When SiC (phase not stated) is measured, the band gap is 3.0 eV (indirect, at low temperature). silicon carbide in Ama2, #40 was studied in DFT (r2SCAN), where its computed E_gap equals 0.00 eV.

In experiments on Ba0.5Sr0.5TiO3 (alloy, Pm-3m), the optical gap is 3.96 eV (film). Within HSE06+D3(BJ), BST50 in Fm-3m, #225 is found to have a computed E_gap of 3.32 eV.

Experiment gives bulk RbBr (Fm-3m) a band gap of 7.7 eV (single crystal). B2 rubidium bromide(110) (14.4 Å thin film) was studied in PBE0@PBE, where its computed E_gap equals 5.61 eV.

Experimentally, bulk Ag (Fm-3m) has a band gap of 0 eV (a metal, no gap). Within DFT-PBEsol, silver(111) (18.7 Å thin film) is found to have a computed E_gap of 0.00 eV.

The (101) surface of LaSbTe in P4/nmm (7.9 Å film) was studied in DFT-PBEsol, where its computed E_gap equals 0.26 eV.

Cd3 Hg1 Se8 Zn4 in R3m, #160 was studied in hybrid DFT (HSE06), where its computed E_gap equals 1.32 eV.

Experiment gives InAs0.50Sb0.50 (alloy, zinc blende, F-43m) a band gap of 0.11 eV (film, 5 K, magneto-infrared transmission). In2AsSb in P3m1 was studied in AM05, where its computed E_gap equals 0.00 eV.

Within HSEsol, As2 B3 Sb1(010) in Imm2, #44 (15.7 Å thin film) is found to have a computed E_gap of 0.60 eV.

Within HSEsol, Al1 Ga2 In4 N8 Sc1 in C2, #5 is found to have a computed E_gap of 2.06 eV.

Within DFT (r2SCAN), Co3 Pb2 Sn1 Th3 in Amm2, #38 is found to have a computed E_gap of 0.00 eV.

Cs2Li2SiO4 in P-1 was studied in hybrid DFT (HSE06), where its computed E_gap equals 5.30 eV.

Within DFT-PBEsol, the (001) surface of KAgSiO3 in C2/c (10.0 Å film) is found to have a computed E_gap of 2.15 eV.

MnP-type ZrTe in Pnma was studied in rVV10, where its computed E_gap equals 0.00 eV.

CsRb3Cl2Br2 in I4/mmm was studied in PBE+D3, where its computed E_gap equals 4.37 eV.

When bulk AlN (zincblende, F-43m) is measured, the band gap is 5.4 eV (indirect). Within HSE06@PBE, aluminum nitride(110) in F-43m, #216 (4.7 Å thin film) is found to have a computed E_gap of 2.86 eV.

Experimentally, CdBr2 (R-3m) has a band gap of 4.5 eV. Within hybrid DFT (HSE06), CdCl2-type cadmium bromide is found to have a computed E_gap of 3.97 eV.